Calculated properties

Sn₃Ge₃Se₅Te (No. 156), Ge_Sn⁰ (site 2 of 3), cell size N_atoms = 36 | BLYP | calculated largest eigenvalue gap in the neighborhood of the Fermi level 0.381 eV | calculated energy gap between occupied and unoccupied states 0.381 eV
ordered InTe₀.₂₅S₀.₇₅ (No. 6), Sb_Te, on 1 of 4 sublattice sites | HSE06 | calculated largest eigenvalue gap in the neighborhood of the Fermi level 1.245 eV | calculated energy gap between occupied and unoccupied states 0.000 eV
Ag₃SbS₂Se₂ (No. 5) | r2SCANh (remark: doubtful) | calculated largest eigenvalue gap in the neighborhood of the Fermi level 0.821 eV
Ga2Al3PAs4 (R3m) | HSE06 | calculated largest eigenvalue gap in the neighborhood of the Fermi level 1.961 eV | calculated energy gap between occupied and unoccupied states 1.961 eV
MnCN₂ (manganese(II) carbodiimide) (No. 166), Ge_N, on 1 of 16 sublattice sites | HSE06 | calculated largest eigenvalue gap in the neighborhood of the Fermi level 1.278 eV | calculated energy gap between occupied and unoccupied states 0.000 eV | net spin magnetization integrated over the cell 1 Bohr magnetons | largest single-site spin moment (m_max) 4.545 Bohr magnetons; vs experiment: undoped MnCN2 (R-3m): band gap 3.4 eV (powder, 295 K, N K-edge X-ray emission and absorption)
MgTi₂O₅ (magnesium dititanate) (No. 15) | r2SCAN50 | calculated largest eigenvalue gap in the neighborhood of the Fermi level 7.896 eV | calculated energy gap between occupied and unoccupied states 7.896 eV; vs experiment: MgTi2O5 (pseudobrookite, Cmcm): band gap 3.4 eV
Ba₂ZnSi₂O₇ (No. 15), Cl_O (site 4 of 4), on 1 of 14 sublattice sites | DD-PBE0 | calculated largest eigenvalue gap in the neighborhood of the Fermi level 3.886 eV | calculated energy gap between occupied and unoccupied states 2.332 eV | net spin magnetization integrated over the cell 1 Bohr magnetons | largest single-site spin moment (m_max) 0.116 Bohr magnetons
Ga6PAs4Sb (Pmm2), neutral Sb-on-Ga antisite (site 3 of 6), 24-atom cell | HSE06 | calculated largest eigenvalue gap in the neighborhood of the Fermi level 0.243 eV | calculated energy gap between occupied and unoccupied states 0.000 eV
SiGe (Pmm2) | WC | calculated largest eigenvalue gap in the neighborhood of the Fermi level 0.384 eV | calculated energy gap between occupied and unoccupied states 0.384 eV; vs experiment: Si0.5Ge0.5 (alloy, amorphous): optical gap 1.43 eV (film, hydrogenated a-Si,Ge:H, about 50 at.% Ge, magnetron sputtered, Tauc plot)
Li2BeSiTe4 (I-4), Mg substituting for Be, 1 in 4 | LDA | calculated largest eigenvalue gap in the neighborhood of the Fermi level 1.576 eV | calculated energy gap between occupied and unoccupied states 1.576 eV
Cu₂CdSiS₂Se₂ (No. 5), Zn_Cd, on 1 of 4 sublattice sites | HSE06 | calculated largest eigenvalue gap in the neighborhood of the Fermi level 1.944 eV | calculated energy gap between occupied and unoccupied states 1.944 eV
zinc-blende beryllium selenide (No. 216) | OFR2 | calculated largest eigenvalue gap in the neighborhood of the Fermi level 2.825 eV | calculated energy gap between occupied and unoccupied states 2.825 eV; vs experiment: band gap 4.3 eV (adamantine, 300 K)
zinc-blende BeS (F-43m), Co substituting for Be, 1 in 27 | optPBE-vdW (remark: doubtful) | calculated largest eigenvalue gap in the neighborhood of the Fermi level 1.405 eV; vs experiment: undoped BeS (F-43m): band gap 5.5 eV
Ca₆Sn₂O (No. 225), Va_O⁰, cell size N_atoms = 36 | HSE06 | calculated largest eigenvalue gap in the neighborhood of the Fermi level 0.637 eV | calculated energy gap between occupied and unoccupied states 0.637 eV
Fr₃OI (No. 194), Cl_O, on 1 of 6 sublattice sites | PBEsol | calculated largest eigenvalue gap in the neighborhood of the Fermi level 1.307 eV | calculated energy gap between occupied and unoccupied states 0.000 eV
Na₂In₂SiS₆ (No. 9), Va_Na⁰ (5-fold site), cell size N_atoms = 44 | HSE06 | calculated largest eigenvalue gap in the neighborhood of the Fermi level 2.123 eV | calculated energy gap between occupied and unoccupied states 1.225 eV | net spin magnetization integrated over the cell 1 Bohr magnetons | largest single-site spin moment (m_max) 0.378 Bohr magnetons; vs experiment: undoped Na2In2SiS6 (monoclinic, Cc): band gap 3.27 eV